## HgZn5S5Te (No. 156)
DFT-PBE results
ΔEf: -0.6 eV per atom

## ZrTe2 (No. 164), at 3 gigapascals
DFT (LDA) results
density of states within about 0.2 eV of the Fermi energy: 0.369 states/eV per atom
mean Fermi speed: 5.762 10⁵ m/s
polycrystalline shear modulus in the Voigt-Reuss-Hill approximation: 32.74 GPa
aggregate Young's modulus Y (VRH): 81.70 GPa
elastic tensor component C11: 100.5 GPa
elastic tensor component C12: 27.76 GPa

## Sn2CS (P63/mmc)
LAK results
remark: doubtful: it includes the strain energy of another functional's geometry
ΔEf: 0.6 eV per atom

## CoFe (C2/m)
DFT-PBEsol results
minimum distance from Co to any other atom: 2.389 angstrom

## Pb2HfTiO6 (I4/m)
mBJ results
remark: doubtful
electron effective mass: 1.18 m_0

## W3Ag (Cmmm), at 4.5 GPa
DFT-r2SCAN results
density of states within about 0.2 eV of the Fermi energy: 0.581 states/eV per atom
mean Fermi speed: 5.476 10⁵ m/s

## c-BAs, applied [001]–[110] shear of +2.25%
TPSS results
energy difference ΔE with respect to the unstrained lattice: 3.183 meV atom⁻¹
τ_shear: 3.260 GPa

## NdNiPdAl3 (No. 194), -1.5% equibiaxial strain in (0001), other strain components zero
SevenNet-0 (machine-learned potential) results
energy difference ΔE with respect to the unstrained lattice: 6.224 meV atom⁻¹
⟨σ∥⟩ (tension positive): -3.951 GPa

## rock salt ScSe
DFT-PBE results
density of states within about 0.2 eV of the Fermi energy: 0.640 states/eV per atom
mean Fermi speed: 6.270 10⁵ m/s

## tetragonal perovskite PbVO3, ferromagnetic
PBE+D3(BJ) results
unit-cell parameter a: 3.787 angstrom
lattice parameter c: 4.778 angstrom
density: 7.417 g/cm^3
⟨dNN⟩: 1.943 angstrom
experiment: PbVO3 (P4mm): a = 3.803, c = 4.65 Å (90 K, diffraction)

## marcasite-type RuP2 (Pnnm)
DFT-r2SCAN results
ΘD (elastic): 668.9 K

## ordered Sn0.75Si0.25O2 (No. 71)
SCAN results
electron effective mass: 0.25 m_0

## CdHgZn2Te4 (No. 160)
DFT-PBEsol results
cell volume per atom: 31 Å^3/atom

## alpha-Si3N4, -1.5% axial strain in the [0001] direction
DFT-PBEsol results
energy difference ΔE with respect to the unstrained lattice: 2.951 meV atom⁻¹
uniaxial stress (tension positive): -5.869 GPa

## ordered Ge1.5Si1.5N4 (No. 5), +1% equibiaxial strain in (010)
DFT-PBEsol results
cell volume per atom: 11 Å^3/atom

## Na4AsF (No. 166)
DFT-PBEsol results
ΔEf: -1.0 eV per atom

## HgZnSnS4 (No. 82), -1.5% axial strain in the [110] direction
DFT-PBEsol results
cell volume per atom: 24 Å^3/atom

## PbTiO4 (No. 65), -1.2% equibiaxial strain in (001)
DFT (LDA) results
electron effective mass: 0.30 m_0

## MnHI (No. 194)
SevenNet-0 (machine-learned potential) results
bulk elastic modulus: 24 GPa

## CoNiAl2 (No. 10)
WC results
density of states within about 0.2 eV of the Fermi energy: 0.716 states/eV per atom
mean Fermi speed: 3.381 10⁵ m/s
spin polarization near the Fermi level: -30.59 %
highest spin moment of any atom: 0.589 Bohr magnetons

## MnFe2Pd4Pt5 (No. 25), cell parameters taken from MnFe2Pd4Ni5
TPSS results
calculated band-gap energy: 0.0 eV

## double perovskite Cs2NaYCl6
DFT-PBEsol results
Poisson's ratio (Hill): 0.269
isotropic aggregate VP: 3.375 km/s
polycrystalline shear wave velocity: 1.898 km/s
ΘD (elastic): 202.1 K

## BiInS2Te (No. 44)
DFT (LDA) results
hole eff. mass (directional harmonic avg.): 1.270 m_0

## Al4Te2SeS (No. 156), cell parameters taken from Ga4Te2SeS
GW (G0W0 from PBE) results
calculated band-gap energy: 1.4 eV